Simulation summary

Ca2Mg2Fe9O17 in P1 by PBE+U -> V/N 11.6 Å³/atom
lanthanum titanium trioxide in P3m1 by DFT (PBE) -> V/N 13.5 Å³/atom [observed: LaTiO3 (Pm-3m): volume 12.05 Å³/atom (diffraction)]
Ru3Si in Fm-3m by DFT (PBE) -> V/N 13.6 Å³/atom
ordered Ga0.5Al0.5Sb in P3m1 by DFT-LDA -> V/N 28.3 Å³/atom
LiMnAs in P4/nmm by DFT (PBEsol) -> V/N 14.3 Å³/atom
NiAs-type titanium monoantimonide, initial space group P63/mmc by PET-OMAD-S (machine-learned potential) -> V/N 21.3 Å³/atom [observed: volume 22.91 Å³/atom (diffraction)]
NaLiTa2O6 in R32 by SevenNet-l3i5 (machine-learned potential) -> V/N 11.6 Å³/atom
ordered Ta0.5Nb0.5N in P-6m2, uniaxial [11-20] strain of +4.5% by DFT (r2SCAN) -> V/N 11.1 Å³/atom
molybdenum(VI) oxide in Cmcm by DFT-LDA -> V/N 11.8 Å³/atom [observed: MoO3 (Pnma): volume 12.69 Å³/atom (diffraction)]
KInHf2O6 in I-42m, pressurized to 4 GPa by DFT (PBE) -> V/N 12.9 Å³/atom
Ruddlesden–Popper Sr3Ti2O7 in I4/mmm, -2% biaxial strain in the (001) plane by DFT (PBE) -> V/N 12.9 Å³/atom [observed: unstrained Sr3Ti2O7 (I4/mmm): volume 12.92 Å³/atom (diffraction)]
HfCoSi in F-43m, -2.25% isotropic strain within the (110) plane by PET-OMat-S (machine-learned potential) -> V/N 15.7 Å³/atom
MgSn5O6 in Cm by DFT (r2SCAN) -> V/N 17.4 Å³/atom
caesium lithium tungstate in F-43m by PBE+U -> V/N 22.4 Å³/atom
kyanite (Al2SiO5), uniaxial [001] strain of +2% by rigid-ion Morse (force field) -> V/N 9.2 Å³/atom [observed: unstrained Al2SiO5 (P-1): volume 9.14 Å³/atom (diffraction)]
zinc-blende Si0.5Ge0.5 by GFN1-xTB (tight binding) -> V/N 23.1 Å³/atom
ordered GaTe0.5Se0.5 in R3m, pressurized to 4 GPa by PBE+D3(BJ) -> V/N 24.7 Å³/atom
costibite cobalt antimony sulfide by PET-OMat-S (machine-learned potential) -> V/N 17.2 Å³/atom [observed: volume 17.15 Å³/atom (diffraction)]
NaI in Fm-3m by DFT-LDA -> V/N 30.8 Å³/atom [observed: volume 33.90 Å³/atom (diffraction)]
Sc3In2N5 in R-3m by PET-OMAD-S+D3(BJ) (machine-learned potential) -> V/N 11.4 Å³/atom
Ba3HfTi2O9 in P4mm by DFT (PBEsol) -> V/N 13.3 Å³/atom
Ba2TiSnO6 in Amm2, uniaxial [001] strain of +1% by DFT (PBE) -> V/N 14.1 Å³/atom
Sc2In3GaN6 in Cm, +2.4% biaxial strain in the (001) plane by PET-MAD-S 1.6 (machine-learned potential) -> V/N 12.0 Å³/atom
PtCu2 in C2/m by EAM (force field) -> V/N 12.2 Å³/atom